DFT results

RPBE gives NaBaP3O9 (P212121) an average volume per atom of 15.7 Å³/atom. Experiment gives it a volume of 14.02 Å³/atom (diffraction).

HSE06+D3 gives PtTe (platinum telluride) (R-3m) an average volume per atom of 21.3 Å³/atom. As measured, it has a volume of 22.65 Å³/atom (diffraction).

r²SCANh gives rock-salt RbCl (Fm-3m) a B0 of 17 GPa. In the lab, RbCl (Fm-3m) shows a bulk modulus of 16 GPa (polycrystal, 298 K).

RPBE predicts that rock-salt HfC (Fm-3m) has a modulus of elasticity in shear (isotropic) of 176 GPa, a polycrystalline Young's modulus E of 419 GPa, a Poisson's ratio (polycrystalline average) of 0.189, an elastic stiffness coefficient c11 of 474 GPa, an elastic stiffness coefficient c12 of 99.8 GPa and an elastic stiffness coefficient c13 of 99.8 GPa. In experiments on it, the shear modulus is 193 GPa (B1 NaCl), the Young's modulus is 461 GPa (B1 NaCl, 298 K), the Poisson's ratio is 0.18 (cubic), the C11 is 500 GPa and the C12 is 114 GPa (B1 NaCl, 298 K).

SCAN predicts that hexagonal Laves phase YOs2 has a cell parameter a of 5.239 Å and a unit-cell edge length c of 8.832 Å. Measurements on it find a = 5.307, c = 8.79 Å (hexagonal Laves C14, MgZn2-type, 300 K, powder XRD).

r²SCAN0 predicts that cubic BaZrO3 (Pm-3m) has a calculated minimum vertical gap between the valence and conduction bands of 6.14 eV. Measurements on it find a smallest direct gap of 4.89 eV (cubic perovskite, UV-visible transmittance).

PBEsol predicts that AsSeI (P21/c) has an average volume per atom of 29.9 Å³/atom. As measured, AsSeI (P21/c) has a volume of 30.09 Å³/atom (diffraction).

r²SCAN+D3 predicts that CsSmGeSe4 (P212121) has an average volume per atom of 31.1 Å³/atom. Experimentally, it has a volume of 31.04 Å³/atom (298 K, diffraction).

HSEsol gives rock-salt RbI (Fm-3m) a Debye temperature of 112 K. As measured, it has a Debye temperature of 103 K (0 K).

r²SCAN+D3 predicts that palladium(II) selenide (P42/mbc) has a cell parameter a of 11.628 Å and a unit-cell edge length c of 7.010 Å. Measurements on PdSe (P42/mbc) find a = 11.565, c = 6.998 Å.

PBEsol gives cubic Laves phase GdPt2 a spin magnetic moment of Gd of 6.94 μ_B.

vdW-DF2 predicts that Re2C (rhenium carbide) (P63/mmc) has a modulus of elasticity in shear (isotropic) of 222 GPa, a polycrystalline Young's modulus E of 547 GPa, a Poisson's ratio (polycrystalline average) of 0.228, an elastic stiffness coefficient c11 of 610 GPa, an elastic stiffness coefficient c12 of 179 GPa and an elastic stiffness coefficient c13 of 165 GPa.

LDA gives intermetallic Pd2Al (Pnma) a cell parameter a of 5.340 Å, a length of lattice vector b of 4.021 Å and a unit-cell edge length c of 7.692 Å.

r²SCAN+rVV10, with HSE06's ε∞ gives holmium orthoferrite perovskite a static k value of 26.8.

HISS predicts that Rb2Cu2TiS4 (P42/mcm) (on the r2SCAN structure) has a calculated minimum vertical gap between the valence and conduction bands of 3.40 eV.

vdW-DF2 predicts that neodymium ditelluride (P4/nmm) has a ΔEf of -1.22 eV atom⁻¹.

rVV10 predicts that euclase (BeAlSiO4(OH)) has a B0 of 145 GPa. As measured, it has a bulk modulus of 159 GPa (euclase, single crystal, isothermal, pressure derivative assumed 4, static compression).

r²SCAN+U predicts that orthorhombic lanthanum ferrite (Pnma) has a calculated minimum vertical gap between the valence and conduction bands of 2.69 eV.

revPBE+D3 predicts that Y2Fe14B (yttrium iron boride) (P42/mnm) has a spin magnetic moment of Y of 0.22 μ_B, a spin magnetic moment of Fe of 2.70 μ_B and a spin magnetic moment of B of 0.15 μ_B. Measurements on Y2Fe14B (P42/mnm) find an ordered moment of 2.8 μB (for Fe, 4.2 K, 8j1 site, neutron diffraction).

PBE gives orthorhombic LaGaO3 (Pnma) a cell parameter a of 5.590 Å, a length of lattice vector b of 7.884 Å and a unit-cell edge length c of 5.561 Å. When it is measured, a = 5.493 Å (powder XRD, on the paper's own axes).

revTPSS gives dicalcium magnesium disilicate (P-421m) a B0 of 90 GPa. Experimentally, Ca2MgSi2O7 (P-421m) has a bulk modulus of 93.5 GPa (powder, synchrotron X-ray diffraction).

B3LYP predicts that Cs2CdSn3Se8 (cesium cadmium tin selenide) (P212121) (geometry optimized at the r²SCAN+rVV10 level) (remark: it relaxed far from the starting structure) has a calculated band gap of 2.30 eV. In experiments on Cs2CdSn3Se8 (P212121), the band gap is 2.16 eV (orthorhombic).

LDA gives cubic Laves phase yttrium dialuminide an average volume per atom of 19.3 Å³/atom.

vdW-DF-cx predicts that indium phosphide has a longitudinal sound speed cl of 4.74 km s⁻¹, a transverse elastic wave velocity of 2.55 km s⁻¹ and a Debye temperature of 285 K. In the lab, it shows a longitudinal speed of sound of 5.13 km/s (zincblende, 300 K), a transverse speed of sound of 3.1 km/s (zincblende, 300 K) and a Debye temperature of 321 K (zincblende, 300 K).